Calculated properties

crystal	space group	functional	result	experiment
KAg<sub>2</sub>SbS<sub>4</sub>	No. 121	r2SCANh	formation energy from the elements -0.5 eV/atom	-
AlB2-type TiB2	P6/mmm	rev-vdW-DF2	formation energy from the elements -1.1 eV/atom	formation enthalpy = -324.1 kJ/mol (hexagonal)
hexagonal Laves phase ScOs<sub>2</sub>	-	r2SCAN0	formation energy from the elements -0.4 eV/atom	-
KAg<sub>2</sub>SbS<sub>3</sub>	No. 2	r2SCANh	unit cell dimension a 6.797 Å; cell length b 9.427 Å; c-axis length 10.999 Å; α 91.18 deg; beta 92.85 deg; angle between the a and b axes 90.22 deg	-
gamma'-MoC	P63/mmc	optB86b-vdW	elastic tensor component C<sub>33</sub> 484 GPa; elastic tensor component C<sub>44</sub> 173 GPa; elastic tensor component C<sub>66</sub> 178 GPa	-
EuMg2Sb2	P-3m1	r2SCAN	volume per atom 30 Å^3/atom	volume = 29.49 Å³/atom (diffraction)
rhombohedral bismuth telluride	-	revPBE+D3	bulk modulus 42 GPa	bulk modulus = 32.5 GPa (alpha, rhombohedral tetradymite)
calcium magnesium silicide (CaMgSi)	No. 62	AM05	formation energy from the elements -0.4 eV/atom	-